First-principles data

Q: What does r2SCAN give for the (120) surface of BaTa2O6 in Pbam?
A: The surface energy is 1.0 J/m2.

Q: What does a learned potential, on a structure that the potential relaxed and DFT didn't give for Cu4Mg4PdO9 in C2/m?
A: The volume by a learned potential, on a structure that it relaxed and DFT didn't is 9.86 Å³ per atom, the formation energy by a learned potential, on a structure that it relaxed and DFT didn't is -1.712 eV per atom and the energy above rivals by a learned potential, on a structure that it relaxed and DFT didn't is 90 meV per atom.

Q: What does r²SCAN+U give for Ca16SmCu31O64 in P-1?
A: The energy above competing phases is 21 meV/atom.

As measured, KNbTeO6 (phase not stated) has a shear modulus of 80.6 GPa (ceramic, 298 K) and a Young's modulus of 196 GPa (ceramic, 298 K).
Task: estimate the r2SCAN result for KNbTeO6 in P312.
Answer: shear modulus 24 GPa and Young's modulus 64 GPa

Q: What does HSE06 give for FeSi15H14 in P1?
A: The theoretical band gap is 2.2 eV.

Measurements on Mg3Nb6O11 (P-3m1) find a volume of 11.80 Å³/atom (diffraction).
Task: estimate the HSE06 result for Mg3Nb6O11 in P-3m1.
Answer: volume 12 Å³/atom

Q: What does r2SCAN give for BaSrPd in Pnma?
A: The density is 4.96 g/cm³, the cohesive energy is 3.05 eV/atom and the states at Fermi level is 0.444 per eV per atom.

Task: estimate the r²SCAN+U result for Ca6VO8 in Fm-3m (remark: the magnetic order is undecided).
Answer: largest atomic moment 0.83 μB, magnetisation 0.06 T and lead of parallel spins over the best other order 0.0 meV per magnetic atom